First-principles data

PET-OMat-S+D3(BJ) (machine-learned potential) gives Cd3Ga3Te2SeI3 [P31m] a shear modulus (VRH average) of 12.25 GPa, an isotropic Young's modulus in the Voigt–Reuss–Hill (VRH) scheme of 30.96 GPa, an elastic constant C11 of 52.79 GPa, an elastic constant C12 of 17.09 GPa, an elastic constant C13 of 9.48 GPa and an elastic constant C33 of 29.56 GPa. r2SCAN+SOC predicts that TiGeSi [C2/c] has a DOS near EF (about ±0.2 eV) of 0.346 states/eV per atom. PBEsol predicts that YAuS2 [R-3m] (remark: without LO-TO splitting) has a highest-frequency Γ mode without LO–TO splitting of 407 1/cm. HSE06 predicts that B2 iron monosilicide (+2% biaxial strain in the (111) plane) has a DOS near EF (about ±0.2 eV) of 0.052 states/eV per atom, a strain energy of 8.862 meV/atom and an average in-plane normal stress (+ tensile, − compressive) of 7.129 GPa. rVV10 predicts that HfSn4Se9Te [P3m1] has a formation energy per atom of -0.45 eV/atom. r2SCAN+SOC predicts that Mg2Cu3S4Te [R3m] (remark: doubtful: it includes the strain energy of another functional's geometry) has a formation energy per atom of -0.60 eV/atom. vdW-DF3-opt2 predicts that MgScPt [P21/m] has a DOS near EF (about ±0.4 eV) of 0.606 states/eV per atom. r2SCAN+rVV10 predicts that AcCuSeO6 [P312] (remark: doubtful) has an orientationally averaged effective hole mass (harmonic average) of 5.384 mₑ. PBEsol predicts that V4C3 [C2/m] has a K0 of 252 GPa. MACE-MPA-0 (machine-learned potential) gives In4Al3As2Sb5 [R3m] (+3% uniaxial strain along [0001]) a strain energy of 6.114 meV/atom and a longitudinal stress in uniaxial tension (+) or compression (−) of 2.047 GPa. PBEsol gives La2Au4Zn2GaSn [C222] a mean atomic volume of 21.3 Å³/atom. CHGNet 0.3.0 (machine-learned potential) predicts that GaAl2P2As [P3m1] (+2.25% biaxial strain in the (0001) plane) has a strain energy of 5.004 meV/atom and an average in-plane normal stress (+ tensile, − compressive) of 1.663 GPa. PBEsol gives Rb2HfBr4I2 [C2/m] an orientationally averaged electronic relative permittivity εr,∞ of 3.748 and a static refractive index n(0) averaged over directions of 1.936. SevenNet-l3i5 (machine-learned potential) predicts that CaZrPd2 [P4/mmm] has a K0 of 83 GPa. r²SCAN gives Al4PAs2Sb [R3m] (+3% uniaxial strain along [0001]) a length of lattice vector a of 4.041 Å, a lattice parameter c of 41.14 Å, a volumetric mass density of 3.515 g/cm³, a mean nearest-neighbour distance of 2.477 Å, a shortest P–neighbor distance in the first coordination shell of 2.414 Å and a longest P bond length in the first coordination shell of 2.454 Å. HSE06 predicts that KHI2 [I4/mcm] (+1.5% biaxial strain in the (001) plane) has a calculated minimum direct band gap of 4.660 eV, a strain energy of 1.138 meV/atom and an average in-plane normal stress (+ tensile, − compressive) of 0.366 GPa. PBEsol predicts that Ca4Cl5F3 [Pm] has a θD^el of 271.7 K. HISS gives InGaTlSb3 [Cc] (remark: doubtful: the gap is so narrow that the bands may be inverted) an electron effective mass of 0.02 mₑ. PET-OMAD-S+D3(BJ) (machine-learned potential) predicts that NaCa2SbO [P4/mmm] has a shear modulus (VRH average) of 49.05 GPa, an isotropic Young's modulus in the Voigt–Reuss–Hill (VRH) scheme of 115.8 GPa, an elastic constant C11 of 125.2 GPa, an elastic constant C12 of 36.71 GPa, an elastic constant C13 of 26.24 GPa and an elastic constant C33 of 116.7 GPa. PET-OMat-S (machine-learned potential) predicts that Ru2Rh4InGa5 [I4/mmm] has a mean atomic volume of 14.5 Å³/atom. PBEsol+DMFT gives V3Mo3Au2 [R32] a largest screened d-shell local moment in the paramagnetic phase of 0.542 Bohr magnetons, a largest instantaneous d-shell magnetic moment of 1.952 Bohr magnetons and a mass enhancement factor of 1.456. PBEsol gives ordered Hf0.5Zr0.5Rh3 [P4/mmm] a formation energy per atom of -0.72 eV/atom. PBEsol predicts that LiHfIrSi [F-43m] has a K0 of 178 GPa. PET-OMAD-S (machine-learned potential) predicts that Ta3Ga2 [P4/mbm] has a mean atomic volume of 16.2 Å³/atom. PBEsol gives Li4Sr3SnGeN6 [Cm] (remark: doubtful: the cell and its end members may not have kept one structure) a ΔE_mix vs. C2/m Li4Sr3Ge2N6 and C2/m Li4Sr3Sn2N6 of 5.094 meV/atom. rigid-ion Morse (force field) predicts that B-type Sc2O3 [C2/m] has a mean atomic volume of 11.6 Å³/atom. Measurements on Sc2O3 (Ia-3) find a volume of 11.89 Å³/atom (296 K, diffraction). AM05 gives NaLi2BrI2 [I4/mmm] (at 4 GPa) a lowest optical phonon frequency at Γ (imaginary shown as negative) of 47.07 1/cm, an orientationally averaged electronic relative permittivity εr,∞ of 4.031, a static refractive index n(0) averaged over directions of 2.008 and an optical birefringence (extraordinary minus ordinary) of -0.032. PBEsol predicts that La3Bi2Te [Immm] has a formation energy per atom of -1.27 eV/atom. PBEsol gives Cs2AuScH6 [Cm] a static relative permittivity of 7.6. HSE06+BSE predicts that orthorhombic lanthanum gallate [Pnma] (+1.2% shear strain between [100] and [010]) has a refractive index at 589 nm including excitonic effects of 2.165. r²SCAN gives VZn2Al [P4/mmm] a volumetric mass density of 6.313 g/cm³, a mean nearest-neighbour distance of 2.665 Å, a length of lattice vector a of 3.769 Å, a lattice parameter c of 3.864 Å and a mean V-site bond distance (CN = 12) of 2.688 Å. rVV10 predicts that Pb2Te3 [R-3m] has a DOS near EF (about ±0.2 eV) of 0.926 states/eV per atom.